Simulation summary

Lu3AuN [Pm-3m, No. 221] / r²SCAN / highest magnetic moment on any atom: 0.09 μB / saturation magnetization: 0.10 T / absolute spin polarisation at the Fermi level: 70 % / energy gain of the FM state over the most stable alternative spin configuration: 8 meV per magnetic atom
Mn2Ge [F-43m, No. 216] / r²SCAN / magnetic moment per atom: 0.09 μB/atom
ThCo2Ge2 [I4/mmm, No. 139], double counting: fixed, kelvin: 600 / PBEsol+DMFT at 600 K with a fixed double counting, paramagnetic / DMFT bandgap E_g in the PM phase: 0.0 eV / m*/m_band (DMFT): 1.9 / Sommerfeld parameter γ per f.u. in dynamical mean-field theory (DMFT): 45.0 mJ/(mol K²) / max. long-lived local moment m_z (DMFT, PM phase): 0.5 μB / largest instantaneous local magnetic moment along one axis from DMFT: 1.46 μB
Sr2CoFeO6 [I4/mmm, No. 139] / r²SCAN / formation energy: -2.12 eV atom⁻¹
LiCdBi [F-43m, No. 216] / r2SCAN+rVV10 / mean atomic volume: 26.4 Å³ per atom
LiCu2As2 [I4/mmm], element: Li / PBEsol, harmonic / PBEsol frequency of the lowest zone-center optical mode (imaginary given as negative): -17 cm⁻¹ / PBEsol maximum zone-center phonon frequency without the nonanalytic term: 276 cm⁻¹ / lowest cell-doubling zone-boundary phonon frequency from PBEsol (imaginary frequencies given as negative): -16 cm⁻¹ / PBEsol frequency of the most unstable phonon mode (negative, or 0 if no mode is unstable): -17 cm⁻¹ / PBEsol highest phonon frequency ω_max: 279 cm⁻¹
Pd2TiIn [Fm-3m, No. 225] / PBEsol+DMFT at 600 K with a fixed double counting, paramagnetic / DMFT bandgap E_g in the PM phase: 0.0 eV / m*/m_band (DMFT): 1.2 / Sommerfeld parameter γ per f.u. in dynamical mean-field theory (DMFT): 10.4 mJ/(mol K²) / largest instantaneous local magnetic moment along one axis from DMFT: 1.63 μB / max. long-lived local moment m_z (DMFT, PM phase): 0.3 μB
Rb3Mn2F9 [Cm] / r2SCAN+U+rVV10 / crystal density: 3.96 g/cm3 / formation energy with respect to competing phases: 64 meV per atom
harmunite (CaFe2O4) / r2SCAN+U / B_0: 179 GPa [lab value: bulk modulus 181 GPa (synchrotron powder diffraction in a diamond anvil cell)]
V2NiB6 [P6/mmm, No. 191] / r²SCAN / highest magnetic moment on any atom: 0.44 μB / saturation magnetization: 0.00 T / absolute spin polarisation at the Fermi level: 0.0 % / energy gain of the FM state over the most stable alternative spin configuration: -4 meV per magnetic atom
Na2SrSnI6 [P21/m, No. 11] / r²SCAN / formation energy: -1.31 eV atom⁻¹
K3VO4 [I-42m, No. 121] / r2SCAN+D3 / formation energy: -2.34 eV atom⁻¹
CdCrCl4 [I41md, No. 109] / PBE / formation energy: -1.03 eV atom⁻¹
CsMnCl4 [P4/mbm, No. 127] / r2SCAN+U / formation energy: -1.60 eV atom⁻¹
MgAgAs-type ErNiSb / r2SCAN+rVV10 / −ΔE_rxn for N2 uptake: 3.55 eV per molecule
YBiPoSe2 [R3m, No. 160] / optB86b-vdW / mean atomic volume: 30.4 Å³ per atom
Sr2CoRuO6 [C2/m] / r2SCAN+rVV10 / theoretical bandgap energy: 0.44 eV
NiSeCl [Pmmn, No. 59] / r2SCAN+rVV10 / mean atomic volume: 19.2 Å³ per atom
ReCoSi [Cmcm, No. 63] / r²SCAN / B_0: 322 GPa
Ti4WOsPd2 [P4/mmm, No. 123] / PBE / magnetic moment per atom: 0.00 μB/atom
SiB3 [Cmmm, No. 65] / r²SCAN / magnetic moment per atom: 0.00 μB/atom
YPdAs [P-62m, No. 189] / r²SCAN / mean atomic volume: 19.3 Å³ per atom
LiBiO2 [P1] / r²SCAN / formation energy: -1.59 eV atom⁻¹
Ti2Ga2Al3Ge [C222, No. 21] / r²SCAN / magnetic moment per atom: 0.00 μB/atom